Formula & Space group & System & Method & Remark & Result & experiment \\
\hline
InCd2LiSe4 & I-42m & under biaxial strain of -1.5% in the (001) plane & r2SCAN & - & direction-averaged hole mass m_h (harmonic mean) 0.371 m_e; energy difference ΔE with respect to the unstrained lattice 1.606 meV atom⁻¹; average in-plane stress (tensile positive) -0.606 GPa & - \\
Fe3UB2 & P6/mmm & - & rSCAN & - & mean atomic volume 10.4 Å^3/atom & volume 11.04 Å³/atom (diffraction) \\
Al7Cu2Ni3Co2 & Amm2 & - & PBEsol & - & density of states within about 0.4 eV of the Fermi energy 0.392 states/eV per atom & - \\
Zn3CdS3Te & R3m & - & PBEsol & - & calculated minimum direct band gap 0.943 eV & - \\
BaAgP & P63/mmc & - & optPBE-vdW & - & E_form -0.82 eV atom⁻¹ & - \\
Zn6IrCdBa & P3m1 & - & HISS & - & density of states within about 0.2 eV of the Fermi energy 0.369 states/eV per atom & - \\
K4CuAgSbBi & Cm & +0.5% uniaxial strain parallel to [001] & PBEsol & - & calculated E_g 1.01 eV & - \\
Hf2Ta5 & I4/mmm & lattice parameters set to Ta5Nb2 values & PBEsol & - & density of states within about 0.2 eV of the Fermi energy 1.383 states/eV per atom & - \\
Ti5B6 & Cmmm & - & PBEsol & - & density of states within about 0.4 eV of the Fermi energy 0.482 states/eV per atom & - \\
VHf2S2Se4 & Cm & under biaxial strain of -1% in the (001) plane & vdW-DF2 & - & net magnetization 0.12 μB per atom & - \\
Sn2Fe5Si & Cmmm & +1.5% uniaxial strain parallel to [010] & PET-OMat-S (machine-learned potential) & not the ground state & mean atomic volume 13.6 Å^3/atom & - \\
SnZrO4 & Pmm2 & - & r2SCAN & - & E_form -2.80 eV atom⁻¹ & - \\
Ga2Ir2ZrHfMg2 & P-4m2 & - & BLYP & doubtful: it includes the strain energy of another functional's geometry & E_form -0.52 eV atom⁻¹ & - \\
ZnAg7 & Fm-3m & - & BEEF-vdW & - & bulk modulus 76 GPa & - \\
body-centered cubic palladium & - & - & GFN1-xTB (tight binding) & - & ΔE (vs. P63/mmc phase) 6.10 meV atom⁻¹ & - \\
Si2SO3 & Cc & P1 ordered phase, 54% dissimilar pairs & evGW@r2SCAN & - & calculated E_g 8.14 eV & - \\
AlSe (aluminium monoselenide) & - & two-dimensional (2D) nanosheet, under an in-plane biaxial strain of -2% & PBEsol & - & lowest zone-center optical phonon frequency (negative if imaginary) 56.04 cm-1 & - \\
Hg3Cd5S7Te & Cm & - & PET-OMat-S (machine-learned potential) & - & bulk modulus 49 GPa & - \\
Co2Ru3Mo & P-6m2 & - & mBEEF & - & net magnetization 0.55 μB per atom & - \\
SrCrF6 & R-3m & - & mBEEF & - & largest atomic spin magnetic moment 2.066 μB & - \\
Au2BaSiSe4 & I222 & - & PBEsol & - & bulk modulus 33 GPa & - \\
LaAu7O12 & Im-3 & - & MACE-MPA-0 (machine-learned potential) & - & lowest zone-center optical phonon frequency (negative if imaginary) -133.8 cm-1 & - \\
Al3Cu10Ni & P3m1 & - & PET-OMat-S (machine-learned potential) & without LO-TO splitting & highest optical phonon frequency at Γ 332 cm-1 & - \\
V2MoO8 & Cmm2 & +2% biaxial strain in the (010) plane, other dimensions held & evGW0@PBEsol & - & calculated E_g 2.54 eV & - \\
Ge4SeTe3 & Cm & [010], [001] shear strain component = +5.4% & LDA & - & energy difference ΔE with respect to the unstrained lattice 14.00 meV atom⁻¹; τ_shear 3.388 GPa & - \\
ReV2S6 & Cm & +1.5% strain along the [010] axis, no transverse cell relaxation & r2SCAN+D3(BJ) & - & ⟨d_NN⟩ 2.339 angstrom; shortest V–X distance (X in the first shell) 2.333 angstrom; maximum distance from V to its first-shell neighbors 2.348 angstrom & - \\
LiSb3O4Br2 & Amm2 & - & PBEsol & - & mean atomic volume 17.1 Å^3/atom & - \\
Fe3MnTe4 & P-42m & - & PBEsol+DMFT & - & largest persistent d-electron local moment in the paramagnet 3.048 μB; max. d-shell μ_inst 3.352 μB & - \\
Cr3NbHf2N6 & P3m1 & - & TM & doubtful: it includes the strain energy of another functional's geometry & E_form -1.09 eV atom⁻¹ & - \\
WMoSSe3 & C2/m & - & r2SCAN+D3(BJ) & - & a 26.42 angstrom; lattice parameter b 3.266 angstrom; length of lattice vector c 5.657 angstrom; mass per unit volume 7.632 g/cc; ⟨d_NN⟩ 2.467 angstrom; β (conventional cell) 101.9 deg & - \\
AlCr2ScO6 & R3 & +1.6% uniaxial strain parallel to [0001] & LDA+U & - & mean atomic volume 9.6 Å^3/atom & - \\
Co4IrNiAl6 & P4mm & - & HSE06 & - & calculated E_g 0.00 eV & - \\